Calculated properties

When rutile GeO2 [P42/mnm] (at 5 GPa) is calculated with rigid-ion Morse (force field), the cell volume per atom is 9.2 Å^3/atom. As measured, GeO2 (P42/mnm) at ambient pressure has a volume of 9.23 Å³/atom (diffraction).

We ran PBE on MnGa4 [Im-3m] and found that its cell volume per atom is 17.6 Å^3/atom.